DFT (PBEsol) predicts that the HfTa₂Nb₂C₅ (010) surface (space group C2/m, #12) (slab thickness = 9.0 Å) has a work function φ of 3.58 eV.
PET-OMAD-S (machine-learned potential) predicts that Sc₈Au₆InSn (space group C2/m, #12) has a heat of formation of -0.76 eV atom⁻¹.
r2SCAN meta-GGA predicts that Rh substituting for Ru in layered perovskite Sr2RuO4 (space group I4/mmm) (1 in 5) (remark: doubtful) has a DOS within ~0.4 eV of E_F of 0.209 states/eV per atom, a net spin magnetization integrated over the cell of 9.079 Bohr magnetons and a largest local spin magnetic moment μ_spin of 1.315 Bohr magnetons.
r2SCAN meta-GGA predicts that the Ga₃AlP₂Sb₂ (112̄0) surface (space group R3m, #160) (slab thickness = 10.2 Å) has a calculated min. direct gap of 0.990 eV.
HSE06 hybrid DFT predicts that In on the Y site (In_{Y}) in Y₃ScO₆ (space group R3̄, #148) (substituted fraction x = 1/12) has a calculated largest eigenvalue gap in the neighborhood of the Fermi level of 5.555 eV and a calculated occupied-unoccupied gap of 5.555 eV.
r2SCAN+rVV10 predicts that a neutral Se monovacancy (V_{Se}) (site 3 of 4) in WTiMo₂Se₈ (space group Imm2, #44) (24-site supercell) has an average outward relaxation of the first-neighbor shell around the defect of -0.030 Å and a maximum change in position of a host atom of 0.044 Å.
r2SCAN meta-GGA predicts that Ni on the Fe site (Ni_{Fe}) in Fe₂TiO₅ (space group C2/c, #15) (substituted fraction x = 1/8) has a net spin magnetization integrated over the cell of 2 Bohr magnetons and a largest local spin magnetic moment μ_spin of 3.842 Bohr magnetons.
In the lab, MgO2 (Pa-3) shows an optical gap of 4.41 eV (nanostructure, UV-Vis absorption). SCAN+rVV10 gives Hf on the Mg site (Hf_{Mg}) in cubic MgO₂ (substituted fraction x = 1/8) a calculated largest eigenvalue gap in the neighborhood of the Fermi level of 2.458 eV and a calculated occupied-unoccupied gap of 2.458 eV.
SCAN predicts that the CsRhSe₂ (112̄0) surface (space group R3m, #160) (slab thickness = 5.8 Å) (remark: doubtful: it includes the strain energy of another functional's geometry) has a γ_surf of 0.52 J/m².
DFT (PBEsol) gives Sr4IrS6 (space group R-3c) a heat of formation of -1.60 eV atom⁻¹.
r2SCAN meta-GGA gives Si₅Ge₃O₁₆ (space group P1, #1) a heat of formation of -2.55 eV atom⁻¹.
r2SCAN meta-GGA predicts that the Sr₂Pt₂Al₃ (001) surface (space group C2/m, #12) (slab thickness = 12.9 Å) has a γ_surf of 1.05 J/m².
PBEsol+DMFT gives B on the Ge site (B_{Ge}) in Ni₂GeO₄ (space group Fd3̄m, #227) (substituted fraction x = 1/4) a largest persistent d-electron local moment in the paramagnet of 1.834 Bohr magnetons and a largest unscreened (instantaneous) d-shell local moment of 1.884 Bohr magnetons.
DFT (PBEsol) gives an atomically thin sheet of Zr₂VSe₆ an a-axis length of 6.227 Å and a vertical height h between the lowest and highest atoms of 3.168 Å.
r2SCAN+SOC gives W substituting for Mo in A15 Mo3Si (space group Pm-3n) (1 in 24) (remark: doubtful: it includes the strain energy of another functional's geometry) a ΔE_sub of 0.40 eV.
r2SCAN+D3(BJ) predicts that the L21 TiCu₂Al (110) surface (slab thickness = 8.4 Å) has a γ_surf of 2.40 J/m².
r2SCAN+SOC predicts that Zr₆InAl (space group Pm3̄, #200) has a DOS within ~0.4 eV of E_F of 1.070 states/eV per atom.
HSEsol predicts that the (11-20) surface of MgCN2 (space group P63/mmc) (8.1 Å film) has an ionization potential of 5.96 eV.
r2SCAN meta-GGA gives the (100) surface of BaAl2Sn2 (space group P4/nmm) (10.1 Å film) a γ_surf of 0.46 J/m².
HSE06 hybrid DFT gives In substituting for Sn in FrSnTe3 (space group P-1) (1 in 6) (remark: doubtful: it includes the strain energy of another functional's geometry) a ΔE_sub of 0.10 eV.
HSE06 hybrid DFT predicts that the WRu₃CoSi₅ (110) surface (space group P4mm, #99) (slab thickness = 6.2 Å) has a calculated VBM–CBM gap of 0.00 eV.
SevenNet-0 (machine-learned potential) predicts that a neutral Ni-on-La antisite (Ni_{La}) in MgLa₂Ni₄Ge₃ (space group P4̄m2, #115) (30-site supercell, all Δμ = 0 relative to the elemental phases) has a defect formation enthalpy ΔH_f of 3.21 eV.
r2SCAN meta-GGA predicts that LaNbPO (space group P4/nmm) has a heat of formation of -2.20 eV atom⁻¹.
MACE-MPA-0 (machine-learned potential) gives Rh4Cu (space group I4/m) (remark: without LO-TO splitting) a top zone-centre optical mode of 185 1/cm.